Crystal	Space group	Case	Method	Remark	Highest zone-center phonon frequency [cm-1]	lab value
CaZnPH	R-3m	-	DFT (r2SCAN)	without LO-TO splitting	1317	-
GeO2	P1	-	DFT (PBEsol)	without LO-TO splitting	960	GeO2 (rutile-type, P42/mnm): highest zone-centre phonon = 873 cm⁻¹ (300 K, micro-Raman spectroscopy)
O₆SnTiZn₂	R3, No. 146	-	hybrid DFT (HSE06)	without LO-TO splitting	688	-
L12 MnNi3	Pm-3m	-1% uniaxial strain along [001]	DFT (PBEsol)	without LO-TO splitting	304	-
BaCaNi	P2₁/m, No. 11	+2% axial strain in the [100] direction	SevenNet-0 (machine-learned potential)	doubtful: it relaxed to a cell whose proportions differ from the given one's by over 8%; without LO-TO splitting	176	-
rock-salt OZn	-	+0.5% axial strain in the [001] direction	DFT (PBEsol)	without LO-TO splitting	243	unstrained OZn (P63mc): highest zone-centre phonon = 551.7 cm⁻¹ (single crystal, 10 K, inelastic neutron scattering)
MoCu2Au2	P-3m1	-	SevenNet-l3i5 (machine-learned potential)	without LO-TO splitting	232	-
Ga₂LaY	P4/mmm, No. 123	-	hybrid DFT (HSE06)	without LO-TO splitting	156	-
Au₂Cs₃I	Immm, No. 71	-1% axial strain in the [001] direction	DFT (PBEsol)	without LO-TO splitting	85	-
GaPPt₅	P4/mmm, No. 123	-1.5% axial strain in the [110] direction	DFT (r2SCAN)	without LO-TO splitting	358	-
FTi	R3̄m, No. 166	1.5 GPa	r2SCAN+D3(BJ)	without LO-TO splitting	549	-
Hg₃S₄Zn	I4̄2m, No. 121	-	DFT (r2SCAN)	without LO-TO splitting	296	-
AlInTe₄Zn	I4̄, No. 82	-	optB88-vdW	without LO-TO splitting	309	-
AuCs₃I₂	I4/mmm, No. 139	keeping the Rb₃AuI₂ lattice	PET-MAD-S 1.6 (machine-learned potential)	without LO-TO splitting	98	-
IrPdCuGa	F-43m	-	SOGGA	without LO-TO splitting	224	-
O₅PbSrZr	P1̄, No. 2	keeping the CaZrPbO₅ lattice	DFT (r2SCAN)	without LO-TO splitting	756	-
Ba2Ca2As2O	I4/mmm	-	DFT (PBEsol)	without LO-TO splitting	326	-
As₃Ga₅N₂	R3m, No. 160	3 GPa	DFT (PBEsol)	without LO-TO splitting	617	-
AuRhTi	C2/c, No. 15	-	DFT (r2SCAN)	without LO-TO splitting	240	-
La2BiO2	I4/mmm	-0.8% biaxial strain in the (001) plane	hybrid DFT (HSE06)	without LO-TO splitting	450	-
chalcopyrite BeGeN₂	-	-	SevenNet-0 (machine-learned potential)	without LO-TO splitting	722	-
Ag₂NaRbSe₂	P3̄m1, No. 164	-	PET-OMAD-S (machine-learned potential)	without LO-TO splitting	172	-
GeI₆InSb	P312, No. 149	-	DFT (PBEsol)	without LO-TO splitting	153	-
AsMoN	Cmc2₁, No. 36	-	DFT (r2SCAN)	without LO-TO splitting	660	-
Cu₂GaS₄Y	I4̄, No. 82	-	MACE-MPA-0 (machine-learned potential)	without LO-TO splitting	311	-
Ba₂O₆ScTa	I4/mmm, No. 139	keeping the Ba₂YTaO₆ lattice	PET-MAD-S 1.6 (machine-learned potential)	without LO-TO splitting	721	-
Cd₄HgS₂Se₃	R3m, No. 160	-	PET-OMAD-S (machine-learned potential)	without LO-TO splitting	280	-
ScGaN2	P2/m	+1.2% biaxial strain in the (100) plane	hybrid DFT (HSE06)	without LO-TO splitting	722	-
TaNi2Ga	Fm-3m	-	N12	without LO-TO splitting	190	-
LiTi2As3	P-4m2	-	PET-OMat-S (machine-learned potential)	without LO-TO splitting	416	-
In₂TiZr	P4mm, No. 99	-	PET-OMAD-S (machine-learned potential)	without LO-TO splitting	218	-
CHfMo₃N₃	P4mm, No. 99	-	MACE-MPA-0 (machine-learned potential)	without LO-TO splitting	585	-